Calculated properties

r2SCAN meta-GGA run on InGaNSb (space group P3m1), at 6 GPa finished: change in cell volume = -9.716 %
HSE06 hybrid DFT run on Pd2Sn3 (space group P-3m1), on the lattice of Pd2In3 finished: computed band-gap energy = 0.00 eV
DFT (PBEsol) run on Cu2FeAlO4 (space group P-3m1) finished: DOS near EF (about ±0.2 eV) = 0.449 states/eV per atom, spin polarization near the Fermi level = -99.93 %, maximum spin magnetic moment on a single atom = 0.993 Bohr magnetons
DFT-LDA run on HfSeHBr (space group R3m) (remark: without LO-TO splitting) finished: highest phonon wavenumber at q = 0 (without LO–TO splitting) = 1301 cm⁻¹
GW (G0W0@r²SCAN) run on S (sulfur) (space group P3221), +4.5% biaxial strain in the (11-20) plane, other dimensions held finished: computed smallest direct gap = 3.855 eV
PET-MAD-S 1.6 (machine-learned potential) run on KBrCl6 (space group C2/m) finished: formation energy from the elements = -0.67 eV per atom
PET-OMat-S (machine-learned potential) run on La4Ag2CdGa (space group R-3m) finished: bulk modulus K = 48 GPa
MS-PBEl run on Mo2GaSi (space group P63/mmc) finished: computed band-gap energy = 0.00 eV
HSEsol run on ordered Zr0.25Ti0.75Si0.75Ge0.25 (space group Pm), +1.8% shear strain between [100] and [010] finished: computed band-gap energy = 0.00 eV
DFT (PBEsol) run on CoPtO4 (space group I41md), spins alternating (001) planes finished: volume per atom = 9.7 A^3/atom
r2SCAN meta-GGA run on PbCd2SeTe2 (space group P3m1) finished: hole effective mass (harmonic mean over directions) = 0.487 m₀
DFT (PBEsol) run on MgYAg2 (space group P4/mmm) finished: formation energy from the elements = -0.28 eV per atom
r2SCAN meta-GGA run on CoNi3Si2 (space group P-6m2) finished: lattice parameter a = 3.868 Å, lattice parameter c = 4.904 Å, mass per unit volume = 7.609 g/cm³, average nearest-neighbor distance = 2.302 Å
SevenNet-0 (machine-learned potential) run on Ac2OH4 (space group R-3m) finished: elastic constant C11 = 101.4 GPa, elastic constant C12 = 119.0 GPa, elastic constant C13 = 28.14 GPa, elastic constant C33 = 139.0 GPa, elastic constant C44 = 13.53 GPa
HSE06+D3 run on SbS2 (space group C2/m) finished: computed band-gap energy = 1.64 eV
DFT-LDA run on NbSiC2 (space group R3m) (remark: doubtful: it includes the strain energy of another functional's geometry) finished: formation energy from the elements = 0.15 eV per atom
r2SCAN meta-GGA run on ordered In0.6Al0.4P0.6Sb0.4 (space group Imm2), -0.5% uniaxial strain along [100] finished: computed band-gap energy = 0.90 eV
PBEsol+DMFT run on ZrTiCoSi2 (space group I-4m2) finished: highest long-lived on-site d-electron moment in the paramagnetic (PM) phase = 0.429 Bohr magnetons, largest unscreened (instantaneous) d-shell local moment = 1.649 Bohr magnetons, quasiparticle mass enhancement = 1.380
r2SCAN meta-GGA run on Co3PtAl4 (space group Pmmm) (remark: doubtful: a missing or small moment may come from starting with too little spin, or none) finished: formation energy from the elements = -0.62 eV per atom
PET-OMat-S (machine-learned potential) run on Mn5Co3B8 (space group Cm) finished: volume per atom = 8.1 A^3/atom
HISS run on L12 Fe3Ga (remark: doubtful: the cells may be in different spin or electronic states, so their differences needn't come from the stated change) finished: DOS near EF (about ±0.2 eV) = 0.331 states/eV per atom, spin polarization near the Fermi level = -32.67 %, maximum spin magnetic moment on a single atom = 2.879 Bohr magnetons; vs measured: Fe3Ga (Fm-3m): ordered moment 1.7 μB (for Fe)
r2SCAN meta-GGA run on TiVN2 (space group R-3m) finished: DOS near EF (about ±0.2 eV) = 0.531 states/eV per atom, ⟨vF⟩ = 4.717 10⁵ m/s
vdW-DF2 run on Ba6NiAu (space group P-31c) finished: DOS near EF (about ±0.4 eV) = 0.716 states/eV per atom
DFT (PBEsol) run on VFe2C (space group Pna21), -1.5% uniaxial strain along [100] finished: lattice parameter a = 4.936 Å, lattice parameter b = 4.486 Å, lattice parameter c = 6.661 Å, mass per unit volume = 7.866 g/cm³, average nearest-neighbor distance = 1.969 Å, minimum first-shell coordination distance d_min of C = 1.918 Å
DFT-LDA run on NbMo2CrN4 (space group P3m1), P3m1 order with 4% unlike pairs (remark: doubtful: it includes the strain energy of another functional's geometry) finished: energy per atom referenced to the P3m1-ordered phase with 9% unlike pairs = -2.812 meV per atom
rev-vdW-DF2 run on BaHgP (space group P63/mmc) finished: DOS near EF (about ±0.2 eV) = 0.826 states/eV per atom
DFT (PBEsol) run on PdCo2Sn4 (space group C2/m) finished: formation energy from the elements = -0.26 eV per atom
WC run on Ir2PtNi (space group I-4m2) finished: ⟨vF⟩ = 3.398 10⁵ m/s
DFT (PBEsol) run on Fe2NiB3 (space group R32) finished: formation energy from the elements = -0.14 eV per atom
HSE06 hybrid DFT run on BaSb3 (space group P21/c), at 4 GPa (remark: doubtful: the cell's symmetry or starting geometry may have kept it from a lower structure) finished: computed band-gap energy = 0.00 eV
HSE06+D3 run on C3H9ClPb (space group P21/m), at 4 GPa finished: mass per unit volume = 3.662 g/cm³, average nearest-neighbor distance = 1.265 Å, mean distance between the lead site and the 3 closest atoms = 2.183 Å
r²SCAN+D4 run on C2HCl5 (space group Pnma) finished: volume per atom = 21.4 A^3/atom